Computed values

PET-MAD-S 1.6 (machine-learned potential) predicts that cubic AlIr2Sc (space group #225) (cell parameters taken from ScIr2Cd) has a longitudinal speed of sound in a polycrystal of 4.641 km/s, a transverse speed of sound in a polycrystal of 2.670 km/s and an elastic Debye temperature of 346.6 K.
In experiments on TiCo (Pm-3m), the Debye temperature is 400 K (from elastic constants, quoted from Siethoff). PET-OMat-S (machine-learned potential) predicts that B2 TiCo (space group Pm-3m) has a longitudinal speed of sound in a polycrystal of 5.849 km/s, a transverse speed of sound in a polycrystal of 3.046 km/s and an elastic Debye temperature of 428.8 K.
r²SCAN predicts that tetragonal InMnRh2 (space group #123) has a longitudinal speed of sound in a polycrystal of 5.299 km/s, a transverse speed of sound in a polycrystal of 2.872 km/s and an elastic Debye temperature of 384.1 K.
PET-MAD-S 1.6+D3(BJ) (machine-learned potential) gives cubic BiBr6Cs2Na (space group #225) a longitudinal speed of sound in a polycrystal of 2.680 km/s, a transverse speed of sound in a polycrystal of 1.506 km/s and an elastic Debye temperature of 150.3 K.
Measurements on ZnTe (F-43m) find a longitudinal speed of sound of 3.8 km/s (298 K) and a Debye temperature of 230 K (calorimetric, low-temperature heat capacity). MACE-MPA-0 (machine-learned potential) gives ZnTe (space group F-43m) a longitudinal speed of sound in a polycrystal of 3.702 km/s, a transverse speed of sound in a polycrystal of 1.955 km/s and an elastic Debye temperature of 209.7 K.
GGA-PBEsol predicts that InAlO3 (space group Pm-3m) has a longitudinal speed of sound in a polycrystal of 7.048 km/s, a transverse speed of sound in a polycrystal of 3.759 km/s and an elastic Debye temperature of 581.4 K.
SevenNet-0 (machine-learned potential) gives antiperovskite AlCYb3 (space group #221) a longitudinal speed of sound in a polycrystal of 2.877 km/s, a transverse speed of sound in a polycrystal of 1.633 km/s and an elastic Debye temperature of 183.6 K.
GGA-PBEsol gives Ca2ZnSn (space group Fm-3m) a longitudinal speed of sound in a polycrystal of 4.279 km/s, a transverse speed of sound in a polycrystal of 2.603 km/s and an elastic Debye temperature of 290.4 K.
GGA-PBEsol gives cubic GeO4Sc2 (space group #227) (remark: doubtful: the cell is unstable against strain in DFT) a longitudinal speed of sound in a polycrystal of 6.232 km/s, a transverse speed of sound in a polycrystal of 1.911 km/s and an elastic Debye temperature of 276.0 K.
SevenNet-0 (machine-learned potential) predicts that cubic BaLaMg2 (space group #225) has a longitudinal speed of sound in a polycrystal of 2.999 km/s, a transverse speed of sound in a polycrystal of 1.454 km/s and an elastic Debye temperature of 147.4 K.
GGA-PBEsol gives tetragonal Mo2NbW5 (space group #123) a longitudinal speed of sound in a polycrystal of 5.578 km/s, a transverse speed of sound in a polycrystal of 3.052 km/s and an elastic Debye temperature of 404.0 K.
PET-OMat-S (machine-learned potential) predicts that MnIrCoPb (space group F-43m) (on the lattice of MnIrCoGe) has a longitudinal speed of sound in a polycrystal of 5.177 km/s, a transverse speed of sound in a polycrystal of 1.933 km/s and an elastic Debye temperature of 276.0 K.
MACE-MPA-0 (machine-learned potential) gives cubic IrLiSiTi (space group #216) a longitudinal speed of sound in a polycrystal of 6.175 km/s, a transverse speed of sound in a polycrystal of 3.203 km/s and an elastic Debye temperature of 447.5 K.
GGA-PBEsol predicts that cubic NbNi7 (space group #225) has a longitudinal speed of sound in a polycrystal of 6.128 km/s, a transverse speed of sound in a polycrystal of 3.164 km/s and an elastic Debye temperature of 471.8 K.
N12 gives PbO (space group Fm-3m) a longitudinal speed of sound in a polycrystal of 3.737 km/s, a transverse speed of sound in a polycrystal of 1.902 km/s and an elastic Debye temperature of 244.2 K.
GGA-PBEsol gives tetragonal AlHf2Zn (space group #123) a longitudinal speed of sound in a polycrystal of 4.245 km/s, a transverse speed of sound in a polycrystal of 2.257 km/s and an elastic Debye temperature of 287.9 K.